Calculated properties

When Li in #229 is calculated with DFT (PBEsol), the cell volume per atom is 20.3 Å³/atom. Experimentally, it has a volume of 21.63 Å³/atom (293 K, diffraction).

When Ni₃CdN in #221 is calculated with DFT (PBE), the cell volume per atom is 11.6 Å³/atom. Experiment gives Ni3CdN (Pm-3m) a volume of 11.40 Å³/atom (diffraction).

We ran PET-OMat-S (machine-learned potential) on Li₃In₂ in #166 and found that its cell volume per atom is 19.0 Å³/atom. Experiment gives it a volume of 19.18 Å³/atom (diffraction).

When fluorite-type ScH2 in Fm-3m is calculated with DFT (PBEsol), the cell volume per atom is 8.8 Å³/atom. As measured, it has a volume of 9.12 Å³/atom (diffraction).